Simulation summary

We ran DFT (r2SCAN) on La<sub>2</sub>Mn<sub>2</sub>O<sub>5</sub> in Pbam (applied [001]–[010] shear of +1.5%) and found that its highest spin moment of any atom is 3.859 μ_B, its ΔE vs. the undeformed cell is 0.595 meV atom⁻¹ and its shear stress is 1.017 GPa.

When ZrCu<sub>2</sub>Sn in P6<sub>3</sub>/mmc ((0001) plane strained biaxially by -3.6%) is calculated with DFT (PBEsol), the computed VBM–CBM gap is 0.00 eV.

When Sc<sub>4</sub>AuCu<sub>2</sub>Zn in R-3m is calculated with WC, the DOS within ~0.2 eV of E<sub>F</sub> is 0.780 states/eV per atom.

When LiO<sub>2</sub>I in C2/c is calculated with HSEsol, the computed VBM–CBM gap is 1.12 eV.

When Cs4CdZnGe2 in C2/m (+1.5% biaxial strain in the (001) plane) is calculated with PET-OMAD-S (machine-learned potential), the ΔE vs. the undeformed cell is 1.318 meV atom⁻¹ and the mean in-plane stress σ<sub>∥</sub> (positive = tensile) is 0.364 GPa.

We ran PET-MAD-S 1.6 (machine-learned potential) on CaCu<sub>2</sub>SiSe<sub>3</sub>Te in Cm (Cm ordering, 44% unlike pairs) (remark: doubtful) and found that its bulk modulus is 48 GPa.

Experiment gives BaSnO3 (Pm-3m) at ambient pressure a volume of 13.87 Å³/atom (diffraction). We ran hybrid DFT (HSE06) on barium metastannate in R-3 (at p = 15 GPa) and found that its cell volume per atom is 14.3 Å³ per atom.

When MoC<sub>2</sub> in P6/mmm (in the unit cell of MoB<sub>2</sub>) is calculated with DFT (r2SCAN), the mean nearest-neighbour (NN) spacing is 1.966 angstrom and the average distance from the C site to its 3 nearest neighbors is 1.744 angstrom.

When Ta<sub>3</sub>VCo<sub>2</sub> in Fmm2 (uniaxially strained by +1% along [001]) is calculated with hybrid DFT (HSE06), the DOS within ~0.2 eV of E<sub>F</sub> is 0.568 states/eV per atom.

In the lab, LaTaO4 (Cmc21) at ambient pressure shows a volume of 13.70 Å³/atom (diffraction). We ran MACE-MPA-0 (machine-learned potential) on LaTaO4 in I41/a (at 20 GPa) and found that its cell volume per atom is 12.5 Å³ per atom.

When AuNi2InSb in P3m1 is calculated with DFT (LDA), the formation energy from the elements is -0.19 eV atom⁻¹.

We ran hybrid DFT (HSE06) on caesium silver bismuth chloride double perovskite ((001) plane strained biaxially by -1.5%) and found that its electron band mass is 0.37 m_0.